DFT results

LaRhAu2 [P4/mmm]
functional: DFT (r2SCAN)
Au–Au nearest-neighbor distance: 2.94 Å
dNN(La–Rh): 2.94 Å

NbMoPt6 [Pmm2]
functional: DFT (r2SCAN)
imaginary part of the interband dielectric function at 0.5 eV: 49
imaginary part of the interband dielectric function at 0.75 eV: 50
imaginary part of the interband dielectric function at 1 eV: 44
imaginary part of the interband dielectric function at 1.25 eV: 42
imaginary part of the interband dielectric function at 1.5 eV: 38
imaginary part of the interband dielectric function at 2 eV: 36

Au8Zn3In2 [Cmmm]
functional: DFT (r2SCAN)
average net Bader charge per Au atom: -0.44 e
average net Bader charge per Zn atom: 0.63 e
average net Bader charge per In atom: 0.83 e

Ca3Pt7Au2 [R-3m]
functional: DFT (r2SCAN)
reflectivity for light of wavelength 450 nm: 54 %
reflectivity for light of wavelength 550 nm: 60 %
reflectivity for light of wavelength 633 nm: 63 %
reflectivity for light of wavelength 650 nm: 62 %

IrGa [C2/m]
functional: DFT (r2SCAN)
mean atomic volume: 14.0 A^3/atom
experimental value: IrGa (Pm-3m): volume 13.55 Å³/atom (diffraction)

ordered KI0.5Cl0.5 [R-3m]
functional: r2SCAN+rVV10
me*: 0.41 mₑ

Nb2FePt9 [P4/mmm]
functional: DFT (r2SCAN)
electronic density of states at the Fermi level N(EF): 0.27 per eV per atom

Mn5Nb(PO4)6 [P1]
functional: r2SCAN+U
effective mass of electrons in the [101] direction: 1.0 mₑ
me* at 12° from [110]: 10 mₑ
me* at 13° from [011]: 15 mₑ

Zr2NiPdCu2Al2 [P-4m2]
functional: DFT (r2SCAN)
electronic density of states at the Fermi level N(EF): 0.37 per eV per atom

ZrF4 [I41/amd]
functional: r2SCAN shifted to the HSE06 gap
ordinary index no at 589 nm (E ⊥ c): 1.63
nc(589 nm): 1.59
experimental value: ZrF4 (monoclinic, C2/c): refractive index 1.59 (at 589 nm, single value); ZrF4 (phase not stated): refractive index 1.59 (monoclinic)

ZrCo2Cu [P4/mmm]
functional: DFT (r2SCAN)
plasma energy: 3.60 eV
root-mean-square Fermi velocity: 3.92 ×10⁵ m/s
resistivity–mean free path product (ρλ): 17.3 ×10⁻¹⁶ Ω m²
smallest principal plasma frequency: 3.21 eV
largest intraband plasma frequency: 3.79 eV
ρλ product along the best axis: 15.6 ×10⁻¹⁶ Ω m²

KMnCl3 [Pnma]
functional: r2SCAN+U
dNN(Mn–Cl): 2.54 Å
dNN(K–Cl): 3.14 Å